{"compound": "GeSi2C2Sn", "space_group": "I-4m2", "system": "(100) surface, 6.9 Å film", "method": "r²SCAN+rVV10", "density of states within about 0.2 eV of the Fermi level [states/eV per atom]": 0.221}
{"compound": "chalcostibite copper antimony disulphide", "system": "(010) surface plane, thickness t = 9.6 Å", "method": "HSE", "electron affinity [eV]": 4.3, "experiment": "CuSbS2 (Pnma): electron affinity = 3.43 eV (XPS)"}
{"compound": "Ti7C2N5", "space_group": "C2/m, No. 12", "system": "(100) surface plane, thickness t = 9.4 Å", "method": "GGA-PBE", "work function [eV]": 3.0}
{"compound": "marcasite-type RuSb2", "space_group": "Pnnm", "system": "(100) surface, 15.0 Å film", "method": "GGA-PBE", "mean distance to the nearest neighbour [Å]": 2.613, "distance between the film's outermost nuclei [Å]": 14.26, "shortest distance between two atoms [Å]": 2.559}
{"compound": "SnPt2Se6", "space_group": "P-3m1, No. 164", "system": "Sb replacing Se (Sb_Se) (site 2 of 3), Sb doping level: 4.17%", "method": "SCAN", "density of states within about 0.4 eV of the Fermi level [states/eV per atom]": 0.184}
{"compound": "tungsten(IV) sulfide (WS2)", "space_group": "P63/mmc, No. 194", "system": "ultrathin sheet, 1L nanosheet", "method": "GGA-PBE", "ionization potential [eV]": 5.7, "experiment": "WS2 (R3m): ionisation energy = 5.74 eV (film, 1 layer)"}
{"compound": "RuIr", "space_group": "P-6m2, No. 187", "system": "(11-20) surface plane, thickness t = 5.4 Å", "method": "PET-MAD-S 1.6 (machine-learned potential)", "surface energy [J/m²]": 3.4}
{"compound": "silver pertechnetate (AgTcO4)", "space_group": "I41/a, No. 88", "system": "(001) surface plane, thickness t = 11.1 Å", "method": "LDA", "surface energy [J/m²]": 0.4}